Nb2CSe2 [R-3m], -1% biaxial strain in the (0001) plane | r²SCAN+D3(BJ) | strain perpendicular to the (0001) plane 0.768 %
SnTi$_{3}$N [Cmcm] | N12 | average volume per atom 14.5 Å3/atom
YBr$_{3}$ [P6$_{3}$/m], using the CeBr$_{3}$ cell parameters | DFT-PBEsol (remark: doubtful) | directionally averaged hole effective mass (harmonic mean) 1.869 m_0
Mo10CuAgAl4 [I-42m] | N12 | density of states N(E) averaged over approximately E$_{F}$ ± 0.4 eV 0.646 states/eV per atom
monoclinic K2Cd2STeSe [Cm], -1.5% biaxial strain in the (001) plane | DFT-PBEsol | conduction-band effective mass 0.19 m_0
CuBaPSe$_{4}$ [I$\bar{4}$] | DFT-PBEsol | lowest optical-branch frequency at the BZ center (negative for an imaginary mode) 28.12 cm^-1
Cu$_{2}$USi$_{2}$ [P4/nmm] | optB88-vdW | net spin moment 0.44 Bohr magnetons per atom [lab value: Cu2USi2 (I4/mmm): saturation moment per atom 0.31 μB (single crystal, 4.2 K, magnetisation)]
monoclinic Sb4SSeTe4 [Cm, no. 8] | r²SCAN+D3(BJ) | lattice parameter a 20.11 Å | unit-cell parameter b 4.178 Å | cell parameter along the c axis 7.241 Å | theoretical density 6.097 g/cm³ | average nearest-neighbor distance ⟨d$_{NN}$⟩ 2.868 Å | β angle of the conventional unit cell 97.11 degrees